Simulation summary

RbLiS (F-43m)
functional: DFT-LDA
remark: without LO-TO splitting
top zone-centre optical mode: 209 cm^-1

Co2Cu2NiPt (P4/mmm, tetragonal), +0.5% isotropic strain within the (001) plane
functional: r2SCAN meta-GGA
magnetic moment: 0.75 μ_B/atom

titanium(I) fluoride (R-3m, rhombohedral)
functional: HSE06+D3(BJ)
mean atomic volume: 12.5 Å^3/atom

NSc2Ti (Immm, orthorhombic)
functional: r2SCAN meta-GGA
mean density of states in a window of roughly ±0.2 eV centred on E_F: 0.723 states/eV per atom
mean Fermi velocity ⟨v_F⟩: 2.509 10⁵ m/s
polarization-averaged intraband plasma energy: 2.930 eV
directionally averaged resistivity–mean free path product: 18.04 10⁻¹⁶ Ω m²

AsCu6N (Fm-3m, cubic)
functional: HSE06 hybrid DFT
remark: doubtful: the cell and its end members may not have kept one structure
mixing energy relative to Cu3N and Cu3As in the Pm-3m structure: 19.10 meV/atom

6H-carborundum (P6_3mc, hexagonal), +2% isotropic strain within the (11-20) plane
functional: GGA-PBEsol
remark: without LO-TO splitting
top zone-centre optical mode: 891 cm^-1
measured: unstrained SiC (3-layer polytype, F-43m): highest zone-centre phonon = 795 cm⁻¹ (Raman)

V2W (I4/mmm)
functional: MACE-MPA-0 (machine-learned potential)
remark: without LO-TO splitting
top zone-centre optical mode: 277 cm^-1

YBiO2F2 (P-4m2)
functional: HSE06+BSE
reflectivity at 589 nm: 14.50 %
RI at 589 nm: 2.230